Simulation summary

Q: What does DFT-PBEsol give for CrB-type niobium monoboride (Cmcm) (uniaxial strain ε = -0.5% along [010]) (remark: without LO-TO splitting)?
A: The highest phonon wavenumber at q = 0 (without LO–TO splitting) is 618 cm⁻¹.

Task: estimate the PW91 result for hcp Mg (P63/mmc) (remark: without LO-TO splitting).
Answer: highest phonon wavenumber at q = 0 (without LO–TO splitting) 277 cm⁻¹
Experimentally, it has a highest zone-centre phonon of 7.23 THz (hcp, 290 K, Γ3+ mode, from force-constant fit to measured phonon data).

Q: What does PET-OMAD-S (machine-learned potential) give for CdHgSe2 (R3m) (remark: without LO-TO splitting)?
A: The highest phonon wavenumber at q = 0 (without LO–TO splitting) is 180 cm⁻¹.

Q: What does DFT-r2SCAN give for AuAg2In (P3m1) (remark: without LO-TO splitting)?
A: The highest phonon wavenumber at q = 0 (without LO–TO splitting) is 156 cm⁻¹.

Task: estimate the DFT-r2SCAN result for WRe (Pm-3m) (remark: without LO-TO splitting).
Answer: highest phonon wavenumber at q = 0 (without LO–TO splitting) 87 cm⁻¹

Task: estimate the EAM (force field) result for CoTi3 (P4/mmm) (remark: without LO-TO splitting).
Answer: highest phonon wavenumber at q = 0 (without LO–TO splitting) 287 cm⁻¹

Task: estimate the PET-OMAD-S (machine-learned potential) result for WSiAs (P4/nmm) (remark: without LO-TO splitting).
Answer: highest phonon wavenumber at q = 0 (without LO–TO splitting) 458 cm⁻¹

Q: What does DFT-PBEsol give for HfSiC2 (P3m1) (remark: without LO-TO splitting)?
A: The highest phonon wavenumber at q = 0 (without LO–TO splitting) is 782 cm⁻¹.

Q: What does PET-OMAD-S (machine-learned potential) give for CdAgSb (F-43m) (remark: without LO-TO splitting)?
A: The highest phonon wavenumber at q = 0 (without LO–TO splitting) is 129 cm⁻¹.

Q: What does PET-OMAD-S (machine-learned potential) give for hcp Sr (P63/mmc) (remark: without LO-TO splitting)?
A: The highest phonon wavenumber at q = 0 (without LO–TO splitting) is 97 cm⁻¹.

Task: estimate the DFT-PBEsol result for galena (lead sulfide) (Fm-3m) (P = 4 GPa) (remark: without LO-TO splitting).
Answer: highest phonon wavenumber at q = 0 (without LO–TO splitting) 110 cm⁻¹
Experiment gives PbS (Fm-3m) at ambient pressure a highest zone-centre phonon of 65 cm⁻¹ (at 300 K).

Q: What does PET-OMat-S (machine-learned potential) give for TiMoN (R3m) (remark: without LO-TO splitting)?
A: The highest phonon wavenumber at q = 0 (without LO–TO splitting) is 563 cm⁻¹.

Task: estimate the BLYP result for CsCl-type cobalt aluminide (uniaxial strain ε = +2.25% along [110]) (remark: without LO-TO splitting).
Answer: highest phonon wavenumber at q = 0 (without LO–TO splitting) 302 cm⁻¹

Q: What does DFT-PBEsol give for chalcopyrite silver gallium selenide (remark: without LO-TO splitting)?
A: The highest phonon wavenumber at q = 0 (without LO–TO splitting) is 236 cm⁻¹.
When it is measured, the highest zone-centre phonon is 252 cm⁻¹ (by infrared spectroscopy).

Q: What does PET-MAD-S 1.6 (machine-learned potential) give for W2Nb (I4/mmm) (remark: without LO-TO splitting)?
A: The highest phonon wavenumber at q = 0 (without LO–TO splitting) is 229 cm⁻¹.

Task: estimate the DFT-PBEsol result for stishovite (silica) (P = 7.5 GPa) (remark: without LO-TO splitting).
Answer: highest phonon wavenumber at q = 0 (without LO–TO splitting) 957 cm⁻¹
Measurements on SiO2 (P42/mnm) at ambient pressure find a highest zone-centre phonon of 966.2 cm⁻¹ (Raman).